PET-OMat-S (machine-learned potential) predicts that BaAlAu2Ga (I-4m2) has a V/N of 23.7 A^3/atom. As measured, InAs (F-43m) has a volume of 27.79 Å³/atom (diffraction). rMS-RPBEl predicts that wurtzite InAs (P63mc) has a V/N of 29.2 A^3/atom. LDA gives LaCo2Ge2 (I4/mmm) a V/N of 16.2 A^3/atom. r2SCAN predicts that NiLi7 (Fm-3m) (on the lattice of NiAg7) has a magnetization M of 0.00 Bohr magnetons per atom. r2SCAN+rVV10 predicts that BaSrPdGa (R3m) (at 4 GPa) has a calculated bandgap of 0.00 eV. r2SCAN predicts that PbGeSi4 (Imm2) (remark: doubtful: the gap is so narrow that the bands may be inverted) has a hole effective mass (harmonic mean over directions) of 0.125 m_0. PET-OMat-S (machine-learned potential) predicts that GaAl2N2P (Cm) (-1.2% biaxial strain in the (100) plane) has a V/N of 13.5 A^3/atom. When unstrained As2Se3 (phase not stated) is measured, the smallest direct gap is 2.2 eV (single crystal, optical absorption and photoconduction). HSE06+D3(BJ) gives As2Se3 (C2/m) (+3% uniaxial strain along [100], other dimensions held) a calculated lowest direct band-gap energy E_dir of 1.111 eV, a strain energy of 3.038 meV atom⁻¹ and a uniaxial stress (+ tensile, − compressive) of 1.264 GPa. HSE06 predicts that In3AlAs3Sb (Pmm2) (at 0.5 GPa) has a longest As–X distance (X = first-shell neighbor) of 2.666 angstrom and a (V − V0)/V0 of -0.853 %. PBEsol gives Ga5PAs3Sb (R3m) (+0.75% uniaxial strain along [11-20]) a lowest zone-center optical phonon frequency (negative if imaginary) of 37.53 cm-1. PET-OMat-S (machine-learned potential) gives In4Ga2Sb5As (P3m1) a bulk modulus B0 of 40 GPa. PBEsol gives PdAl2 (I4/mmm) a formation energy of -0.60 eV per atom. LDA predicts that RbCu3SSe (P3m1) has an electron effective mass of 0.42 m_0. rVV10 gives V2MoWO10 (P-4) (remark: not the ground state) a magnetization M of 0.14 Bohr magnetons per atom. r2SCAN gives CdZnSi2SbP3 (P1) (at 2 GPa) a V/N of 21.5 A^3/atom. r2SCAN+D3(BJ) predicts that rhombohedral KNbO3 (R3m) (+1% biaxial strain in the (11-20) plane) has a strain energy of 2.021 meV atom⁻¹ and a direction-averaged in-plane stress σip (positive for tension) of 2.472 GPa. PET-OMat-S (machine-learned potential) predicts that PdSnSb (F-43m) has a longitudinal wave speed cL in a polycrystal of 3.396 km s⁻¹, an aggregate shear-wave velocity VS of 0.984 km s⁻¹ and a θD from elastic constants of 116.0 K. SOGGA predicts that HfTiNbSn (P4mm) has a V/N of 18.8 A^3/atom. PET-MAD-S 1.6 (machine-learned potential) predicts that MgGa2Se4 (I-42m) has a Voigt–Reuss–Hill shear modulus of 22.10 GPa, a modulus of elasticity (Hill average) of 55.95 GPa, an elastic stiffness coefficient c11 of 62.07 GPa, an elastic stiffness coefficient c12 of 42.16 GPa, an elastic stiffness coefficient c13 of 25.21 GPa and an elastic stiffness coefficient c33 of 54.38 GPa. mTASK predicts that Au5InF8 (I-4) (on the lattice of Ag5InF8) has a mean density of states in a window of roughly ±0.4 eV centred on EF of 0.377 states/eV per atom. PBEsol predicts that Zn5SSe2Te2 (R3m) has a θD from elastic constants of 259.4 K. WC predicts that CsH2I (Pmmn) (+0.8% biaxial strain in the (001) plane) has a strain energy of 0.175 meV atom⁻¹ and a direction-averaged in-plane stress σip (positive for tension) of 0.122 GPa. HSE06 predicts that BaMnCoP2 (I-4m2) has an elastic stiffness coefficient c33 of 124.3 GPa, an elastic stiffness coefficient c44 of 53.47 GPa, a Poisson's ratio νH in the Hill approximation of 0.219, a longitudinal wave speed cL in a polycrystal of 5.604 km s⁻¹, an aggregate shear-wave velocity VS of 3.362 km s⁻¹ and a θD from elastic constants of 425.9 K. r2SCAN+SOC gives Pd2CuAl (Cmmm) a V/N of 13.6 A^3/atom.